| crystal | space group | case | experiment | theory | remark | result |
|---|---|---|---|---|---|---|
| anti-CdI2-type Ti₂O | P3̄m1 | uniaxial strain ε = -2% along [11̄00] | unstrained Ti2O (anti-CdI2 type, P-3m1): a = 2.959 Å (298 K); unstrained Ti2O (hexagonal, P-3m1): density = 5 g/cm³ (X-ray density) | r2SCAN | - | lattice constant a 2.913 Å; lattice constant c 4.833 Å; density 5.160 g/cm³; mean distance to the nearest neighbour 2.120 Å; shortest distance from Ti to its first shell of neighbours 2.120 Å; longest distance from Ti to its first shell of neighbours 2.145 Å |
| tetragonal Cu₂LuLaO₂Te₂ | P4mm | - | - | r2SCAN | - | lattice constant a 4.044 Å; lattice constant c 9.409 Å; density 7.859 g/cm³; mean distance to the nearest neighbour 2.459 Å |
| NiGaSn | F-43m | - | - | r2SCAN | - | lattice constant a 5.913 Å; density 7.940 g/cm³; mean distance to the nearest neighbour 2.560 Å |
| orthorhombic Ag₅Pd | Cmmm | under biaxial strain of +1.6% in the (100) plane | - | r2SCAN | - | lattice constant a 4.007 Å; lattice constant b 12.30 Å; lattice constant c 4.130 Å; density 10.53 g/cm³; mean distance to the nearest neighbour 2.852 Å; shortest distance from Pd to its first shell of neighbours 2.854 Å |
| Sn3Ge8Si | P3m1 | - | - | r2SCAN | - | lattice constant a 4.145 Å; lattice constant c 20.57 Å; density 5.237 g/cm³; mean distance to the nearest neighbour 2.499 Å |
| tetragonal NiPd₄ | I4/mmm | - | - | PBEsol | - | lattice constant a 2.717 Å; lattice constant c 18.70 Å; density 11.66 g/cm³; mean distance to the nearest neighbour 2.625 Å; shortest distance from Ni to its first shell of neighbours 2.564 Å; longest distance from Ni to its first shell of neighbours 2.717 Å |
| rhombohedral AlIn₂Sc₄N₇ | R3m | - | - | r2SCAN | - | lattice constant a 3.180 Å; lattice constant c 54.17 Å; density 5.611 g/cm³; mean distance to the nearest neighbour 2.223 Å |
| MnGa | P213 | at 10 GPa | - | r2SCAN | - | lattice constant a 4.739 Å; density 7.780 g/cm³; mean distance to the nearest neighbour 2.514 Å; shortest distance from Mn to its first shell of neighbours 2.514 Å; longest distance from Mn to its first shell of neighbours 2.922 Å; change in volume -8.171 % |
| MgZnO2 | P4/mmm | at 5 GPa | - | r2SCAN | - | lattice constant a 2.974 Å; lattice constant c 4.198 Å; density 5.442 g/cm³; mean distance to the nearest neighbour 2.099 Å; shortest distance from Mg to its first shell of neighbours 2.099 Å; longest distance from Mg to its first shell of neighbours 2.103 Å |
| monoclinic GaAl₂Zn₆V₃ | C2/m | under biaxial strain of -2.25% in the (001) plane | - | r2SCAN | - | lattice constant a 9.180 Å; lattice constant b 5.205 Å; lattice constant c 6.664 Å; density 6.977 g/cm³; mean distance to the nearest neighbour 2.599 Å; shortest distance from Al to its first shell of neighbours 2.602 Å |
| Ni4AlGe3 | Im-3m | - | - | r2SCAN | - | lattice constant a 5.809 Å; density 8.127 g/cm³; mean distance to the nearest neighbour 2.515 Å |
| orthorhombic IrCoGe₂ | Pmn2₁ | uniaxial strain ε = -2% along [010] | - | r2SCAN | - | lattice constant a 3.541 Å; lattice constant b 5.287 Å; lattice constant c 6.177 Å; density 11.38 g/cm³; mean distance to the nearest neighbour 2.402 Å; shortest distance from Ir to its first shell of neighbours 2.407 Å |
| rhombohedral Ga₂In₅Sb₃As₄ | R3m | uniaxial strain ε = -2.4% along [0001] | - | r2SCAN | - | lattice constant a 4.398 Å; lattice constant c 73.35 Å; density 5.590 g/cm³; mean distance to the nearest neighbour 2.616 Å; shortest distance from In to its first shell of neighbours 2.608 Å; longest distance from In to its first shell of neighbours 2.794 Å |
| tetragonal ZnBr₂ | P4₂/nmc | - | a = 3.87, c = 11.4 Å (HgI2 type (C13), tetragonal); ZnBr2 (rhombic): density = 4.201 g/cm³ (298 K) | r2SCAN+D3(BJ) | - | lattice constant a 3.844 Å; lattice constant c 11.50 Å; density 4.400 g/cm³; mean distance to the nearest neighbour 2.419 Å; mean distance from Br to its 2 nearest neighbours 2.419 Å |
| VNi | P4/mmm | - | - | r2SCAN | - | lattice constant a 2.498 Å; lattice constant c 3.710 Å; density 7.865 g/cm³; mean distance to the nearest neighbour 2.498 Å |
| rhombohedral ZnCdMg₂Se₄ | R3m | - | - | r2SCAN | - | lattice constant a 4.185 Å; lattice constant c 41.15 Å; density 4.329 g/cm³; mean distance to the nearest neighbour 2.539 Å |
| orthorhombic TiSe₂ | Pbcn | under biaxial strain of -1.6% in the (001) plane | unstrained TiSe2 (hexagonal, P-3m1): density = 5.26 g/cm³ | r2SCAN | - | lattice constant a 5.635 Å; lattice constant b 7.264 Å; lattice constant c 6.330 Å; density 5.275 g/cm³; mean distance to the nearest neighbour 2.460 Å; shortest distance from Ti to its first shell of neighbours 2.460 Å |
| Ta2NbWRu2 | Cmmm | at 20 GPa | - | r2SCAN | - | lattice constant a 4.371 Å; lattice constant b 13.25 Å; lattice constant c 3.116 Å; density 15.48 g/cm³; mean distance to the nearest neighbour 2.682 Å; shortest distance from Ta to its first shell of neighbours 2.681 Å |
| CoPt3O6 | Cmmm | - | - | HSE06 | not the ground state | lattice constant a 7.058 Å; lattice constant b 9.901 Å; lattice constant c 3.156 Å; density 11.15 g/cm³; mean distance to the nearest neighbour 2.004 Å; shortest distance from O to its first shell of neighbours 1.965 Å |
| stannite SnZnCu₂Se₄ | - | under biaxial strain of -1% in the (110) plane | unstrained SnZnCu2Se4 (stannite, I-42m): a = 5.681, c = 11.34 Å (300 K), density = 5.67 g/cm³ (298 K) | r2SCAN | - | lattice constant a 5.685 Å; lattice constant c 11.30 Å; density 5.701 g/cm³; mean distance to the nearest neighbour 2.427 Å; shortest distance from Zn to its first shell of neighbours 2.458 Å; longest distance from Zn to its first shell of neighbours 2.468 Å |
| L12 TiPd3 | Pm-3m | +1.5% biaxial strain in the (111) plane | unstrained TiPd3 (Pm-3m): a = 3.82 Å (diffraction) | r2SCAN | - | lattice constant a 3.919 Å; density 10.13 g/cm³; mean distance to the nearest neighbour 2.749 Å; shortest distance from Pd to its first shell of neighbours 2.749 Å; longest distance from Pd to its first shell of neighbours 2.794 Å; strain normal to the (111) plane -0.987 % |
| tetragonal MnV₂ | I4/mmm | - | - | r2SCAN | - | lattice constant a 2.874 Å; lattice constant c 8.810 Å; density 7.157 g/cm³; mean distance to the nearest neighbour 2.474 Å; shortest distance from Mn to its first shell of neighbours 2.474 Å; longest distance from Mn to its first shell of neighbours 2.474 Å |
| orthorhombic Cu₃BaO₄ | Cmmm | uniaxial strain ε = +3% along [001] | Cu3BaO4 (Cmmm): a = 5.54, b = 10.97, c = 3.94 Å (diffraction, on the paper's own axes) | r2SCAN | - | lattice constant a 5.496 Å; lattice constant b 10.94 Å; lattice constant c 4.072 Å; density 5.315 g/cm³; mean distance to the nearest neighbour 2.034 Å; shortest distance from Cu to its first shell of neighbours 1.916 Å |
| half-Heusler SnPdTi | - | - | - | r2SCAN | - | lattice constant a 6.176 Å; density 7.697 g/cm³; mean distance to the nearest neighbour 2.674 Å |